Simulation summary

Cd2Zn6SeS5Te2 [Cmm2]
functional: PBE+D3(BJ)
volume: 23.5 Å³/atom

GaSc3N4 [Pm]
functional: PBE
volume: 13.0 Å³/atom

ordered Mg$_{0.2}$Zn$_{0.8}$O (110) surface [#139], t$_{film}$ = 6.4 Å
functional: PBEsol
E$_{vac}$ − E$_{CBM}$: 3.90 eV
measured: Mg0.2Zn0.8O (P63mc): electron affinity = 3.7 eV (film, UPS and UV-vis Tauc gap)

ordered W$_{0.5}$Mo$_{0.5}$Te$_{2}$ [#187], Fe-for-W substitution (Fe$_{\mathrm{W}}$), 1 out of 4
functional: rev-vdW-DF2
a: 3.546 Å
unit-cell parameter c: 13.99 Å
mean dopant-site bond length (CN = 6): 2.656 Å
per-atom volume change ΔV/V$_{0}$: -0.024 %

epsilon-Au$_{3}$In (100) surface, t$_{film}$ = 4.7 Å
functional: PBE
near-Fermi-level density of states (DOS, window half-width ≈ 0.2 eV): 0.314 states/eV per atom

ordered Sc$_{0.25}$In$_{0.75}$N [#221]
functional: r²SCAN
bulk elastic modulus: 192 GPa

yttrium sesquioxide (010) surface [#56], t$_{film}$ = 18.2 Å
functional: PBE0@PBE
calculated bandgap: 4.28 eV
measured: bulk Y2O3 (bixbyite, Ia-3): band gap = 5.5 eV

Si$_{2}$CGe [#160], B-for-Si substitution (B$_{\mathrm{Si}}$) (3-fold site), 1 out of 14
functional: revPBE
near-Fermi-level density of states (DOS, window half-width ≈ 0.4 eV): 0.209 states/eV per atom

CoBi$_{3}$ [#62], In-for-Bi substitution (In$_{\mathrm{Bi}}$) (site 3 of 3), 8.33% In-doped
functional: PBE
near-Fermi-level density of states (DOS, window half-width ≈ 0.4 eV): 0.658 states/eV per atom

Li$_{3}$Cl$_{2}$Br [#139]
functional: PET-OMat-S (machine-learned potential)
Voigt–Reuss–Hill shear modulus: 18.12 GPa
Young's modulus (Voigt–Reuss–Hill average): 44.87 GPa
elastic constant C$_{11}$: 55.92 GPa
elastic constant C$_{12}$: 9.83 GPa
elastic constant C$_{13}$: 19.91 GPa
elastic constant C$_{33}$: 46.19 GPa

magnesium dibromide, freestanding sheet
functional: r²SCAN
IP: 7.13 eV

YScTa$_{2}$O$_{8}$ [#3]
functional: PBE
ΔH$_{f}$: -3.21 eV/atom

M'-dysprosium orthotantalate
functional: HSE03
remark: not the ground state
highest spin moment of any atom: 4.935 μB

WSiC$_{2}$ (11$\bar{2}$0) surface [#160], t$_{film}$ = 6.2 Å
functional: PBE
γ$_{surf}$: 1.93 J m-2

Hf2CSi [Imm2]
functional: PBEsol
ΔH$_{f}$: -0.37 eV/atom

Co$_{3}$Sn$_{2}$S$_{2}$ [#166]
functional: PBEsol
near-Fermi-level density of states (DOS, window half-width ≈ 0.4 eV): 0.529 states/eV per atom
spin polarization around the Fermi energy: 18.07 %
highest spin moment of any atom: 0.324 μB
measured: ordered moment = 0.3 μB (rhombohedral shandite, for Co, earlier transport measurements as cited)

AlNO4 [I-4], (100) surface, 4.6 Å film
functional: PBE
IP: 7.66 eV

NbSiC2 [P63mc]
functional: SevenNet-0 (machine-learned potential)
remark: doubtful: it relaxed to a cell whose proportions differ from the given one's by over 8%
wavenumber of the lowest-lying optical phonon at the Brillouin zone centre (negative if imaginary): 85.53 cm-1

monoclinic tantalum(IV) telluride (010) surface [#12], t$_{film}$ = 3.6 Å
functional: PBE
remark: doubtful: it includes the strain energy of another functional's geometry
γ$_{surf}$: 0.38 J m-2

CdZn$_{2}$O$_{3}$ [#146]
functional: MACE-MPA-0 (machine-learned potential)
volume: 13.8 Å³/atom

InAlS$_{3}$ [#8], freestanding sheet, 1L
functional: r²SCAN+D4
remark: doubtful: it includes the strain energy of another functional's geometry
ΔH$_{f}$: -0.95 eV/atom

PtCoOSe (11$\bar{2}$0) surface [#160], t$_{film}$ = 9.2 Å
functional: PBE
near-Fermi-level density of states (DOS, window half-width ≈ 0.2 eV): 0.850 states/eV per atom

Bi$_{2}$FeAlO$_{6}$ [#146], Ru-for-Fe substitution (Ru$_{\mathrm{Fe}}$), 1 out of 4
functional: PBEsol
remark: not the ground state
total magnetization of the cell: 16 μB
highest spin moment of any atom: 3.901 μB

AuCuSnBi [#156]
functional: PBE
ΔH$_{f}$: -0.04 eV/atom